CsVBr3 (space group #194), magnetic ordering: ferromagnetic by PBE → net moment 0.60 μB per atom
Sn5S3Se7 (space group #156) by rev-vdW-DF2 → theoretical smallest direct gap 0.783 eV
ZrHfO4 (space group #119), (001) biaxial strain, ε = +1.5% by HSE06@PBE → theoretical smallest direct gap 6.153 eV
Ag3CdNiSe4 (space group P-43m), spins alternating (111) planes by PBE → volume 25.3 Å³ per atom
CuAlTi2O6 (space group #146), -1% [1-100] uniaxial strain by rigid-ion Morse (force field) (remark: without LO-TO splitting) → top optical phonon 853 cm⁻¹
CoFe (space group #65), (001) biaxial strain, ε = -3% by PBE → density of states within about 0.2 eV of the Fermi level 0.891 states/eV per atom, spin polarisation near the Fermi level -60.11 %, largest spin moment on one atom 2.546 μB, energy relative to the unstrained cell 26.71 meV/atom, mean in-plane stress, positive in tension -13.03 GPa [measured: unstrained CoFe (Pm-3m): ordered moment 2.9 μB (for Fe)]
dhcp Al (space group P63/mmc), +3% biaxial strain in the (0001) plane by PBEsol → volume 16.7 Å³ per atom [measured: unstrained Al (Fm-3m): volume 16.41 Å³/atom (diffraction)]
CdHgCa2S4 (space group #156) by PBE+D3 → hole mass (harmonic mean over directions) 0.390 m_e
GeScInTe4 (space group #67) by PET-MAD-S 1.6 (machine-learned potential) → volume 30.3 Å³ per atom
CdHgTe2 (space group P4/mmm) by PBE → density of states within about 0.2 eV of the Fermi level 0.491 states/eV per atom, mean Fermi velocity 6.265 10⁵ m/s
CoCr2O5 (space group P21) by PBE+U → volume 11.7 Å³ per atom
DyZnPO (space group #166) by PBEsol → net moment 1.23 μB per atom
Mn3PtNi2Sb3 (space group #156) by PBEsol → lattice constant a 4.182 Å, lattice constant c 10.33 Å, density 8.944 g/cm³, mean distance to the nearest neighbour 2.523 Å, shortest distance from Mn to its first shell of neighbours 2.496 Å, longest distance from Mn to its first shell of neighbours 2.930 Å
In3Ga2AlN6 (space group Cm) by r2SCAN+D3(BJ) → volume 13.1 Å³ per atom
tantalum pentoxide (Ta2O5) (space group #139), at 10 gigapascals by mBJ → theoretical smallest direct gap 3.453 eV [measured: Ta2O5 (Amm2) at ambient pressure: band gap 4.0 eV (powder, diffuse reflectance)]
ZrHfN2 (space group P-6m2) by MACE-MPA-0 (machine-learned potential) → lowest optical phonon at the zone centre (negative if imaginary) 149.3 cm⁻¹